Calculated properties

Experimentally, Pb5S2I6 (C2/m) has a band gap of 1.73 eV (diffuse reflectance).
Task: estimate the G₀W₀@r2SCAN result for Pb5S2I6 [C2/m, monoclinic] (structure relaxed with r2SCAN+rVV10).
Answer: computed band gap 2.8 eV

In the lab, Nb3Br8 (R-3m) shows a volume of 25.64 Å³/atom (diffraction).
Q: What does optB86b-vdW give for Nb3Br8 [R-3m]?
A: The average volume per atom is 26 Å^3/atom.

As measured, KF (Fm-3m) has a formation enthalpy of -136.2 kcal/mol (NaCl type, 298 K).
Task: estimate the BLYP result for KF [Fm-3m].
Answer: heat of formation -2.8 eV atom⁻¹

When ZnO (P63mc) is measured, the static permittivity is 8.84 (compressional-mode transducer orientation).
Q: What does B3LYP give for ZnO (zinc oxide)?
A: The total (electronic + ionic) dielectric constant is 9.

Task: estimate the vdW-DF-cx result for Au2Zr [I4/mmm, tetragonal].
Answer: net magnetization 0.0 μ_B/atom

As measured, AgPdI3O9 (P-1) has a volume of 15.61 Å³/atom (173 K, diffraction).
Q: What does LAK give for AgPdI3O9 [P-1, triclinic]?
A: The average volume per atom is 16 Å^3/atom.

Task: estimate the r2SCAN result for ilmenite NiTiO3 [R-3].
Answer: computed smallest valence-to-conduction band separation at the same k-point 2.38 eV

Task: estimate the vdW-DF2 result for CsSmCdSe3 [Cmcm].
Answer: heat of formation -1.4 eV atom⁻¹

As measured, Cs2AgBiCl6 (Fm-3m) has a C44 of 8.6 GPa (give or take 1, at 293 K, by Brillouin light scattering, on a single crystal).
Task: estimate the revPBE+D3 result for elpasolite cesium silver bismuth chloride.
Answer: stiffness matrix element C33 38.7 GPa, stiffness matrix element C44 8.1 GPa and stiffness matrix element C66 8.1 GPa

Task: estimate the vdW-DF3-opt2 result for Bi3CsSe5 [Pnma, orthorhombic].
Answer: heat of formation -0.6 eV atom⁻¹

In the lab, Mn2SiO4 (Pnma) shows a longitudinal speed of sound of 6.988 km/s (olivine, single crystal, 298 K, Hill average of single-crystal constants, resonance), a transverse speed of sound of 3.636 km/s (olivine, single crystal, 298 K, Hill average of single-crystal constants, resonance) and a Debye temperature of 535 K (300 K, from elastic constants, derived from measured elastic moduli at T).
Q: What does AM05 give for Mn2SiO4 [Pnma]?
A: The P-wave velocity is 6.47 km/s, the shear wave velocity is 3.15 km/s and the θ_D is 464 K.

Q: What does r2SCAN0 give for K2ReH9 [P-62m]?
A: The computed smallest valence-to-conduction band separation at the same k-point is 7.52 eV.

In experiments on FeGa3 (P42/mnm), the volume is 16.12 Å³/atom (diffraction).
Q: What does r2SCAN-L give for FeGa3 (iron trigallide) [P42/mnm, tetragonal]?
A: The average volume per atom is 16 Å^3/atom.

Task: estimate the HSE06+D3 result for Eu3S4 [I-43d].
Answer: heat of formation -2.1 eV atom⁻¹

Q: What does HSEsol give for Pd2EuSi2 [I4/mmm, tetragonal] (remark: in its own antiferromagnetic order)?
A: The net magnetization is 0.0 μ_B/atom.

Experimentally, AlPd (phase not stated) has a formation enthalpy of -39 kcal/mol (298 K).
Q: What does RPBE give for B2 AlPd?
A: The heat of formation is -0.8 eV atom⁻¹.

In experiments on MgTiO3 (R-3), the bulk modulus is 161 GPa (single crystal, high-pressure single-crystal X-ray diffraction).
Task: estimate the B3LYP result for ilmenite-type magnesium titanate.
Answer: B_0 171 GPa

Q: What does r2SCANh give for Mg7Si4O16H2 [C2, monoclinic]?
A: The computed band gap is 6.3 eV.

As measured, NaF (Fm-3m) has a C44 of 28.1 GPa (rocksalt).
Q: What does rev-vdW-DF2 give for rock salt sodium fluoride?
A: The stiffness matrix element C33 is 104 GPa, the stiffness matrix element C44 is 27.6 GPa and the stiffness matrix element C66 is 27.6 GPa.

Experiment gives KHF2 (I4/mcm) a highest zone-centre phonon of 1450 cm⁻¹ (infrared absorption between 90 and 293 K).
Task: estimate the revPBE+D3 result for alpha-potassium hydrogen difluoride (remark: without LO-TO splitting).
Answer: top zone-centre optical mode 1408 1/cm

Q: What does RPBE give for Bi2Mo2O9 [P21/c]?
A: The cell length a is 12.401 angstrom, the lattice parameter b is 11.224 angstrom, the c is 17.639 angstrom and the angle between the a and c axes is 134.70 degrees.

Experiment gives Hg3Se2Br2 (C2/m) a volume of 28.79 Å³/atom (diffraction).
Task: estimate the vdW-DF-cx result for Hg3Se2Br2 [C2/m, monoclinic].
Answer: average volume per atom 29 Å^3/atom

Task: estimate the r2SCAN+rVV10 result for L12-ordered Pt3Co.
Answer: heat of formation -0.1 eV atom⁻¹

As measured, Mn3Si (Fm-3m) has a formation enthalpy of -25.6 kcal/mol, or -0.278 eV/atom (298 K).
Task: estimate the vdW-DF3-opt2 result for Mn3Si (trimanganese silicide) [Fm-3m, cubic].
Answer: heat of formation -0.3 eV atom⁻¹

Q: What does PBE0 give for CrNaSi2O6 [C2/c, monoclinic]?
A: The stiffness matrix element C33 is 303 GPa, the stiffness matrix element C44 is 76.0 GPa and the stiffness matrix element C66 is 102 GPa.

Task: estimate the PBEsol result for Ca4LaO(BO3)3 (lanthanum calcium oxyborate) [Cm, monoclinic].
Answer: heat of formation -3.0 eV atom⁻¹

In experiments on Tl2TeBr6 (P4/mnc), a = 7.468, c = 10.682 Å (diffraction).
Task: estimate the r2SCAN+D4 result for Tl2TeBr6 [P4/mnc].
Answer: cell length a 7.366 angstrom and c 11.032 angstrom

Experiment gives LaNi5 (P6/mmm) a C33 of 230 GPa (hexagonal) and a C44 of 59.9 GPa (hexagonal).
Q: What does BLYP give for CaCu5-type lanthanum pentanickel?
A: The stiffness matrix element C33 is 219 GPa, the stiffness matrix element C44 is 48.9 GPa and the stiffness matrix element C66 is 36.0 GPa.

Measurements on Co2Si (Pnma) find a formation enthalpy of -0.4249 eV/atom (powder, 298 K, Knudsen effusion mass spectrometry).
Task: estimate the B3LYP result for Co2Si (dicobalt silicide) [Pnma, orthorhombic].
Answer: heat of formation -0.1 eV atom⁻¹

Task: estimate the vdW-DF3-opt2 result for L12 Pt3Lu [Pm-3m, cubic].
Answer: heat of formation -1.1 eV atom⁻¹

Q: What does HSE06 give for CdSb (cadmium antimonide) [Pbca, orthorhombic]?
A: The computed smallest valence-to-conduction band separation at the same k-point is 0.79 eV.

Task: estimate the vdW-DF3-opt2 result for bertrandite Be4Si2O9H2.
Answer: heat of formation -2.6 eV atom⁻¹